Simulation summary

Crystal	Symmetry	Case	experimental value	Method	Remark	Result
Ge2Mo2Tc5	I4/mmm, tetragonal	-	-	DFT-r2SCAN	-	logarithmic average phonon frequency ω_log in r2SCAN 16.8 meV; clean-limit London penetration depth (r2SCAN) 58 nm; ξ_0 (clean limit, r2SCAN) 25 nm; spread of SC gap Δ(k) over the FS, r2SCAN 71 %; r2SCAN-calculated λ × mean-squared phonon energy 359 meV²
LaO5Tc	Cc, monoclinic	-	-	an independent-particle absorption spectrum (r2SCAN, shifted to HSE06's gap)	-	calculated absorption onset relative to the band gap 0.31 eV; refractive-index anisotropy at 589 nm 0.442; real part of the complex refractive index at 589 nm 2.49
half-Heusler GaPtTa	-	-	-	DFT-r2SCAN	-	magnetization M 0.00 μB per atom
gamma-CMo	-	spin-orbit: if heavy	-	DFT-r2SCAN	-	electrical resistivity due to phonon scattering at 300 K in the direction of highest conductivity (r²SCAN plus any spin-orbit coupling correction) 7.80 μΩ-cm; resistivity anisotropy ρ_max/ρ_min (r2SCAN, with any spin-orbit correction) 1.30; Ziman resistivity ρ_e-ph at T = 77 K (r²SCAN plus SOC correction, if any) 0.33 μΩ-cm; d ln ρ_e-ph/dT at T = 300 K (r2SCAN, SOC-corrected where applicable) 0.542 % per K; τ_Drude (300 K, r2SCAN, SOC-corrected where applicable) 33.3 fs; ω_p (r2SCAN + SOC correction, if any) 4.17 eV
AlN6P3	Ia-3, cubic	-	-	DFT-r2SCAN	-	ε_∞ (r2SCAN) 6.50
Ag2BeGeTe4	I-4, tetragonal	-	-	DFT-HSE06	-	calculated band gap 1.01 eV
Zr3Ti2TaO	Fd-3m	-	-	DFT-r2SCAN	-	volume per atom 17.4 Å^3/atom
ordered GeSe0.75S0.25	R3m, rhombohedral	-	-	DFT-r2SCAN	-	formation enthalpy -0.17 eV/atom
GdLuO3	R-3, rhombohedral	-	-	DFT-r2SCAN	-	formation enthalpy -3.74 eV/atom
ReRhSi3	Pbcn, orthorhombic	-	-	DFT-PBEsol	-	magnetization M 0.00 μB per atom
Cd2Se7O16	P1	temperature: 300	-	DFT-r2SCAN	-	maximum directional lattice thermal conductivity at 300 K from the Boltzmann transport equation with r2SCAN 0.79 W/(m K); direction-averaged phonon thermal conductivity of the isotopically pure crystal at 300 K from the Boltzmann transport equation with r2SCAN 0.65 W/(m K); relative weight of four-phonon processes in the scattering of heat-conducting phonons at 300 K (r2SCAN Boltzmann transport) 17.6 %; mean free path above which phonons carry half of the heat at 300 K (Boltzmann transport, r²SCAN) 6.5 nm; BTE-calculated LTC along the a axis at 300 K using r2SCAN 0.60 W/(m K); lattice thermal conductivity along the b axis at 300 K (BTE, r2SCAN) 0.78 W/(m K)
Lu3SnSe2	Immm	(150) surface	-	DFT-r2SCAN	-	γ_surf 0.70 J m⁻²
LiPt2Be2	I4/mmm	-	-	DFT-r2SCAN	-	formation enthalpy -0.51 eV/atom
Cl2F3KMoO	P-1, triclinic	-	-	the Bethe-Salpeter equation (on r2SCAN's bands)	-	BSE binding energy of the lowest singlet exciton 2.576 eV; energy separation from S_1 to the first bright excitonic state 643 meV; energy of the first non-dark singlet exciton relative to the lowest singlet 643 meV; total oscillator strength f_tot of the first bright exciton 0.43 per nm³; polarization-maximized oscillator strength of the lowest bright excitonic transition 1.3 per nm³; singlet–triplet energy gap ΔE_ST 325.1 meV
Li2Nb5Pd	P4/nmm, tetragonal	-	-	isotropic Eliashberg theory in PBEsol	-	superconducting critical temperature T_c from the isotropic Eliashberg equations 7.4 K
AsO4Y	P2_1/c, monoclinic	-	-	DFT-r2SCAN	-	BTE-calculated LTC along the a axis at 300 K using r2SCAN 3.08 W/(m K); lattice thermal conductivity along the b axis at 300 K (BTE, r2SCAN) 3.00 W/(m K); r2SCAN BTE lattice thermal conductivity along c at 300 K 3.32 W/(m K); mean free path above which phonons carry half of the heat at 300 K (Boltzmann transport, r²SCAN) 11.1 nm; direction-averaged phonon thermal conductivity of the isotopically pure crystal at 300 K from the Boltzmann transport equation with r2SCAN 3.13 W/(m K); relative weight of four-phonon processes in the scattering of heat-conducting phonons at 300 K (r2SCAN Boltzmann transport) 8.0 %
BeGeLi2S4	Pc, monoclinic	temperature: 300	-	DFT-r2SCAN	-	maximum directional lattice thermal conductivity at 300 K from the Boltzmann transport equation with r2SCAN 12.49 W/(m K); direction-averaged phonon thermal conductivity of the isotopically pure crystal at 300 K from the Boltzmann transport equation with r2SCAN 12.45 W/(m K); relative weight of four-phonon processes in the scattering of heat-conducting phonons at 300 K (r2SCAN Boltzmann transport) 8.2 %; mean free path above which phonons carry half of the heat at 300 K (Boltzmann transport, r²SCAN) 127.8 nm; BTE-calculated LTC along the a axis at 300 K using r2SCAN 12.48 W/(m K); lattice thermal conductivity along the b axis at 300 K (BTE, r2SCAN) 11.79 W/(m K)
WP2	Cmce	-	WP2 (Cmc21): volume = 14.64 Å³/atom (diffraction)	rev-vdW-DF2	-	volume per atom 15.5 Å^3/atom
LiAl3SiAs2	P3m1	carriers: holes	-	full matrix elements in PBEsol, on HSE06's bands	-	full-matrix-element hole mobility 190 cm2/V·s
LiMo4N16Ta8	P4/mmm, tetragonal	-	-	r2SCAN+rVV10, from the optical spectrum	-	intraband plasma energy ħω_p 6.42 eV
SrCrO4	P21/c	(120) surface, no spin	-	DFT-r2SCAN	-	γ_surf 0.43 J m⁻²
Gd7Mo6O30Sc	R-3, rhombohedral	-	-	r2SCAN+U	-	formation enthalpy -2.88 eV/atom
LaNd2BiThO4Te	P4mm	-	-	DFT-HSE06	4f moments left out	magnetization M 0.00 μB per atom
NaLaSn2(P2Se6)(P2S6)	P1	-	-	at 0 K, r2SCAN	-	maximum clamped Pockels coefficient r^S 16.93 pm/V; constant-strain EO figure of merit n³r in the most favorable direction 302.8 pm/V; maximum ratio of clamped n³r to the dielectric constant in the field direction 13.75 pm/V